Computed values

r2SCAN meta-GGA run on Nb4Fe4Si7 (#139) finished: magnetization M = 0.00 μB per atom
phonons alone in r2SCAN, at 300 K run on Li4BaCaPt4 (#123) finished: electronic mean free path ℓ at T = 300 K calculated with r²SCAN = 16.2 nm
r2SCAN+rVV10 run on BaSe (#63) finished: theoretical density = 5.38 g/cm^3, energy above the convex hull of competing phases = 115 meV per atom, E_coh = 4.74 eV atom⁻¹ [lab value: BaSe (B1, Fm-3m): density 5.02 g/cm³; BaSe (Fm-3m): cohesive energy 186 kcal/mol (six-coordinate structure)]
r2SCAN meta-GGA run on antifluorite Mg2Ge (Fm-3m) finished: enthalpy of formation = -0.35 eV atom⁻¹ [lab value: formation enthalpy -27.53 kcal/mol (298 K)]
r2SCAN meta-GGA run on YbNiZnSi2 (#119) finished: resistivity ρ at 300 K = 10.7 uOhm cm
r2SCAN+rVV10 run on Ag2LuScO4 (#166) finished: calculated VBM–CBM gap = 2.48 eV
r2SCAN+rVV10 run on CuZn4Te4Br (#8) finished: enthalpy of formation = -0.48 eV atom⁻¹
r2SCAN meta-GGA run on NaGaO2 (#122) finished: hydrostatic piezoelectric charge coefficient = 0.0 pC/N, maximum shear-mode piezoelectric charge coefficient = 69.1 pC/N, k²_max (thickness-shear mode) = 29.7 %
r2SCAN meta-GGA run on NaAlF4 (Cmcm) finished: static dielectric constant = 6.1
PBE with spin-orbit coupling run on Bi2InPSe3 (#156) finished: spin-splitting energy at the top of the valence band at the PBE level = 128 meV, CBM spin splitting (PBE) = 289 meV, αR (CBM, PBE) = 2.42 eV Å, single-axis share of the CBM spin texture (DFT-PBE) = 50 %, overall share of the conduction edge's spins on one axis in PBE = 50 %
r2SCAN meta-GGA run on CsBF4 (#140) finished: atomic volume = 18.0 Å³/atom [lab value: CsBF4 (Pnma): volume 18.14 Å³/atom (diffraction)]
r2SCAN+D4 run on LiOCN (#160) finished: principal EFG component Vzz at N = -0.57 10²¹ V/m², asymmetry parameter of the electric field gradient at the nitrogen site = 0.00, highest nuclear quadrupole resonance frequency of nitrogen-14 = 0.210 MHz
r2SCAN+rVV10 run on LiAgTe (Pnma) finished: theoretical density = 6.05 g/cm^3, energy above the convex hull of competing phases = 32 meV per atom, E_coh = 3.03 eV atom⁻¹
r2SCAN meta-GGA run on Li2MgTiO4 (#119) finished: ε_inf = 4.44, minimum optical phonon frequency at q = 0 = -119 cm-1, top of the phonon spectrum at Γ with the LO–TO correction applied = 779 cm-1
PBEsol with the coupling to phonons run on Ag3GeTe4 (I-42m) finished: electronic heat capacity coefficient γel = 13.75 mJ/(mol K²)
r2SCAN meta-GGA run on MgTi2NH (#160) finished: energy above the convex hull of competing phases = 106 meV per atom, total density of states (TDOS) at EF = 0.40 per eV per atom
r2SCAN+rVV10, from the Fermi surface run on Lu2ZrSb2 (#62) finished: mean plasma frequency = 2.32 eV
r2SCAN+rVV10 run on Na8OF3 (#166) finished: enthalpy of formation = -1.75 eV atom⁻¹
r2SCAN, of the electrons alone, at long wavelengths run on Tl2PdAs2Se6 (#147) finished: birefringence δ = 0.559, refractive index (RI) = 4.159
r2SCAN+rVV10 run on Cs2Hg3PbBi4 (#99) finished: atomic volume = 34.6 Å³/atom
r2SCAN meta-GGA run on YPdPt2 (#123) finished: atomic volume = 17.2 Å³/atom
r2SCAN+rVV10 run on Zn2(Se2O4)(SeO3) (#8) finished: atomic volume = 16.5 Å³/atom
HSE06 hybrid DFT run on WSeS (#187) finished: calculated smallest direct gap = 1.29 eV [lab value: WSeS (alloy, P63/mmc): optical gap 1.77 eV (1 layer, micro-photoluminescence peak)]
r2SCAN meta-GGA run on ThRhSn (#189) finished: phonon-limited resistivity at 300 K along the most conductive direction (r2SCAN) = 26.46 uOhm cm, resistivity ratio of the least conductive to the most conductive direction at the r2SCAN level = 2.73, Ziman resistivity ρe-ph at T = 77 K (r²SCAN) = 9.62 uOhm cm, temperature coefficient of the phonon-limited resistivity at 300 K in r2SCAN = 0.34 % per K, τ_Drude (300 K, r2SCAN) = 23.4 fs, ħω_p (r²SCAN) = 2.14 eV
HSE06 hybrid DFT run on BaBr2Cl4 (C2/m) finished: calculated smallest direct gap = 2.84 eV
optB86b-vdW run on NH4Cl3 (R3m) finished: enthalpy of formation = -0.55 eV atom⁻¹
r2SCAN meta-GGA run on cubic PbTiO3 (#221) finished: electron density-of-states effective mass = 5.944 m_e, minimum directional electron effective mass = 0.75 m_e, electron effective mass in the heaviest direction = 0.75 m_e, vertical energy gap from the conduction band edge to the next band up = 0.00 eV, m*_DOS,h = 1.116 m_e, mh* along the lightest direction = 0.481 m_e
HSE06 hybrid DFT run on Na2TiWO6 (#2) (remark: without LO-TO splitting) finished: ω_max(Γ) = 882 cm-1
r2SCAN+rVV10 run on Ba2Ta2O7 (#63) finished: static dielectric constant = 69.8
r2SCAN+rVV10 run on Ge3SbTe4I (P3m1), gap: own, wavelength: 589, thickness: 500 finished: calculated optical absorption edge minus bandgap = 0.03 eV, calculated Kane energy EP of the lowest direct interband transition = 0.42 eV, spread of the absorption onset energy E_onset between polarisations = 0.05 eV, α at λ = 589 nm = 62.87 per μm, theoretical maximum solar cell efficiency for a film 500 nm thick = 2.3 %, real refractive index (589 nm) = 4.63
r2SCAN meta-GGA run on La2YbTh2 (R-3m) (remark: the magnetic order is undecided) finished: max. atomic moment = 0.11 μ_B, magnetization = 0.03 T, magnitude of the spin polarization at the Fermi level = 1 %, energy advantage of parallel spin alignment over the best alternative arrangement = 3.3 meV per magnetic atom
BSE on r2SCAN run on (HF)3(NF3) (#4) finished: N K-edge linear dichroism = 12.458 Mb, BSE core-exciton binding energy of the first N K-edge peak = 9.5 eV